First-principles data

At the PBEsol level, rhombohedral NaSbSeTe [R3m] shows a mean electron mass of 0.14 m_e. According to r2SCAN-L, A15 Cr3Pt [Pm-3n] has a volume of 12.5 Å³/atom. In the lab, it shows a volume of 13.08 Å³/atom (diffraction).